Computed values

compound, space group, system, expt., theory, result
CdHfF6, #123, P4/mmm order with 33% unlike pairs, -, r2SCAN meta-GGA, optical transition energy (median) 12.20 eV; energy relative to the Fm-3m ordering 261.5 meV atom⁻¹
SrO, #194, -2% biaxial strain in the (11-20) plane, unstrained SrO (Fm-3m): volume = 17.01 Å³/atom (diffraction), rigid-ion Morse (force field), V/N 16.8 A^3/atom